formula  space group  system  method  remark  result  measured
Fe2Si  I4/mmm  (001) surface, 8.8 Å film  WC  -  density of states within about 0.2 eV of the Fermi level 1.006 states/eV per atom; spin polarisation near the Fermi level -37.21 %; largest spin moment on one atom 2.125 μB  -
MoReS4  No. 6  2D sheet, 2 layers thick  PBE+D3(BJ)  -  density of states within about 0.2 eV of the Fermi level 0.480 states/eV per atom  -
titanium(II) oxide(10-11) slab  No. 189  7.1 Å slab  PBEsol  -  density of states within about 0.2 eV of the Fermi level 0.545 states/eV per atom  -
ordered Hf0.4Zr0.2Ti0.4N(110) slab  No. 139  8.8 Å slab  PW91  -  density of states within about 0.2 eV of the Fermi level 0.441 states/eV per atom  -
W2MoGe3Si3(010) slab  No. 8  9.3 Å slab  PBE  -  density of states within about 0.2 eV of the Fermi level 0.607 states/eV per atom  -
WTiC2(11-20) slab  No. 187  7.2 Å slab  PBE  doubtful: the k-mesh, or the interpolation on it, may be too coarse  density of states within about 0.2 eV of the Fermi level 0.525 states/eV per atom  -
ordered Hf0.5Ti0.5Si(010) slab  No. 11  5.6 Å slab  PBE  -  density of states within about 0.2 eV of the Fermi level 0.516 states/eV per atom  -
PtSeTe(10-10) slab  No. 164  6.8 Å slab  PBE  -  density of states within about 0.2 eV of the Fermi level 0.166 states/eV per atom  -
RuSn2(101) slab  No. 140  6.4 Å slab  PBEsol  -  density of states within about 0.2 eV of the Fermi level 0.701 states/eV per atom  -
BaMg2Tl  Fm-3m  (110) surface, 5.4 Å film  PBE+D3(BJ)  doubtful  density of states within about 0.2 eV of the Fermi level 0.833 states/eV per atom  -
Zr3CN2  No. 71  -  PBE  -  density of states within about 0.2 eV of the Fermi level 0.293 states/eV per atom  -
3R-calcium disilicide(10-11) slab  -  9.7 Å slab  PBEsol  -  density of states within about 0.2 eV of the Fermi level 0.533 states/eV per atom  -
L10 NiPt  P4/mmm  -  LDA  -  density of states within about 0.2 eV of the Fermi level 1.625 states/eV per atom; mean Fermi velocity 3.065 10⁵ m/s; spin polarisation near the Fermi level -51.60 %; largest spin moment on one atom 0.742 μB  Ni0.5Pt0.5 (alloy, Fm-3m): ordered moment 0.28 μB (for Ni, magnetic diffuse neutron scattering)
Fe3Ni4  C2/m  (001) surface, 11.6 Å film  PBE  -  density of states within about 0.2 eV of the Fermi level 0.999 states/eV per atom; spin polarisation near the Fermi level -65.48 %; largest spin moment on one atom 2.678 μB  -
TiTaAgAl3(010) slab  No. 38  8.0 Å slab  PBE  -  density of states within about 0.2 eV of the Fermi level 0.583 states/eV per atom  -
CoNiAl2(100) slab  No. 51  6.1 Å slab  PBE  -  density of states within about 0.2 eV of the Fermi level 0.604 states/eV per atom  -
ZrTaC2  P4/mmm  (110) surface, 6.8 Å film  PBEsol  -  density of states within about 0.2 eV of the Fermi level 0.284 states/eV per atom  -
Al2CS(11-20) slab  No. 160  8.5 Å slab  PBEsol  -  density of states within about 0.2 eV of the Fermi level 0.259 states/eV per atom  -
AlB2  P6/mmm  (10-11) surface, 12.2 Å film  r2SCAN  -  density of states within about 0.2 eV of the Fermi level 0.095 states/eV per atom  -
CsCl-type SrCd(110) slab  -  16.9 Å slab  r2SCAN+D3(BJ)  -  density of states within about 0.2 eV of the Fermi level 0.831 states/eV per atom  -
WGeSi(110) slab  No. 107  13.9 Å slab  r2SCAN  -  density of states within about 0.2 eV of the Fermi level 0.517 states/eV per atom  -
Nb3Te4(0001) slab  No. 176  3.7 Å slab  r2SCAN  -  density of states within about 0.2 eV of the Fermi level 0.650 states/eV per atom  -
PtPdGeSi(100) slab  No. 31  7.2 Å slab  PBEsol  -  density of states within about 0.2 eV of the Fermi level 0.392 states/eV per atom  -
Ca3Au(100) slab  No. 62  7.8 Å slab  LDA (VWN)  doubtful  density of states within about 0.2 eV of the Fermi level 0.817 states/eV per atom  -
hexagonal close-packed zinc metal(0001) slab  -  7.4 Å slab  PBEsol  -  density of states within about 0.2 eV of the Fermi level 0.205 states/eV per atom  -
In2Bi(11-20) slab  No. 187  10.9 Å slab  LDA  -  density of states within about 0.2 eV of the Fermi level 0.474 states/eV per atom  -
ZrSSe  P63mc  -  r2SCAN  doubtful  density of states within about 0.2 eV of the Fermi level 0.084 states/eV per atom  -
ordered Zr0.5Ti0.5Si2  No. 38  -  LDA  -  density of states within about 0.2 eV of the Fermi level 0.239 states/eV per atom  -
rutile CrO2  P42/mnm  -  WC  -  density of states within about 0.2 eV of the Fermi level 0.224 states/eV per atom; spin polarisation near the Fermi level 100 %; largest spin moment on one atom 2.039 μB  -
Sc4CdPb(11-20) slab  No. 187  5.0 Å slab  PBE  -  density of states within about 0.2 eV of the Fermi level 1.845 states/eV per atom  -
V2Cl  C222  (001) surface, 5.7 Å film  r2SCAN+rVV10  -  density of states within about 0.2 eV of the Fermi level 2.220 states/eV per atom  -
MnNiO2  P4/mmm  (110) surface, 6.5 Å film  PBE  not the ground state; doubtful  density of states within about 0.2 eV of the Fermi level 0.346 states/eV per atom; spin polarisation near the Fermi level -9.16 %  -